DFT results

compound & symmetry & method & birefringence at the HSE06 level & HSE06 refractive index & experimental value \\
\hline
KZn2(BO3)Cl2 & R32 & HSE06, on the structure from r2SCAN, of the electrons alone, at long wavelengths & 0.001 & 1.526 & - \\
wolframite-type ScTaO4 & P2/c & HSE06, on the structure from r2SCAN, of the electrons alone, at long wavelengths & 0.089 & 2.078 & - \\
Gd3In5O12 & Ia-3d & HSE06, on the structure from r2SCAN, of the electrons alone, at long wavelengths & 0.000 & 1.996 & - \\
CsSb2F7 & C2/c & HSE06, on the structure from r2SCAN, of the electrons alone, at long wavelengths & 0.058 & 1.569 & - \\
Si2TeS2 & Cc & HSE06, on the structure from r2SCAN+rVV10, of the electrons alone, at long wavelengths & 0.399 & 2.385 & - \\
Ga2Se5 & I4/m & HSE06, on the structure from r2SCAN+rVV10, of the electrons alone, at long wavelengths & 0.607 & 3.067 & - \\
ZnAl4As4Se & R3m & HSE06, on the structure from r2SCAN+rVV10, of the electrons alone, at long wavelengths & 0.009 & 2.781 & - \\
KSbS2 & C2/c & HSE06, on the structure from r2SCAN+rVV10, of the electrons alone, at long wavelengths & 0.692 & 2.266 & - \\
BaBi2O6 & P-31m & HSE06, on the structure from r2SCAN, of the electrons alone, at long wavelengths & 0.277 & 1.941 & - \\
LaYO2(O2) & Cm & HSE06, on the structure from r2SCAN, of the electrons alone, at long wavelengths & 0.097 & 1.940 & - \\
perovskite GdCrO3 & - & HSE06, on the structure from r2SCAN, of the electrons alone, at long wavelengths & 0.027 & 2.181 & - \\
Cs3B3Se10 & P-1 & HSE06, on the structure from r2SCAN+rVV10, of the electrons alone, at long wavelengths & 0.458 & 2.133 & - \\
Na2ZrSe3 & C2/m & HSE06, on the structure from r2SCAN, of the electrons alone, at long wavelengths & 0.389 & 2.492 & - \\
AgBSe2 & I-42d & HSE06, on the structure from r2SCAN+rVV10, of the electrons alone, at long wavelengths & 0.132 & 2.740 & - \\
Li2W2O7 & P-1 & HSE06, on the structure from r2SCAN, of the electrons alone, at long wavelengths & 0.188 & 1.828 & - \\
thortveitite-type In2Ge2O7 & C2/m & HSE06, on the structure from r2SCAN, of the electrons alone, at long wavelengths & 0.056 & 1.847 & - \\
ZnAlON & Pmc21 & HSE06, on the structure from r2SCAN+rVV10, of the electrons alone, at long wavelengths & 0.063 & 1.990 & - \\
monoclinic Ga2Se3 & - & HSE06, on the structure from r2SCAN, of the electrons alone, at long wavelengths & 0.069 & 2.570 & Ga2Se3 (F-43m): refractive index 2.7 (Wemple-DiDomenico fit to the index from reflectance below the gap) \\
SnO & Pca2_1 & HSE06, on the structure from r2SCAN+rVV10, of the electrons alone, at long wavelengths & 0.042 & 2.448 & SnO (P4/nmm): refractive index 2.78 (at 589 nm) \\
OsSi2 & Cmce & HSE06, on the structure from r2SCAN, of the electrons alone, at long wavelengths & 0.137 & 3.786 & - \\
AgBiP2Se6 & R-3 & HSE06, on the structure from r2SCAN+rVV10, of the electrons alone, at long wavelengths & 0.651 & 2.903 & - \\
GdBiO3 & R-3 & HSE06, on the structure from r2SCAN, of the electrons alone, at long wavelengths & 0.072 & 2.171 & - \\
GaAlSb2 & R3m & HSE06, on the structure from r2SCAN+rVV10, of the electrons alone, at long wavelengths & 0.023 & 3.426 & - \\
Ag2CdSiS4 & Pc & HSE06, on the structure from r2SCAN, of the electrons alone, at long wavelengths & 0.051 & 2.315 & - \\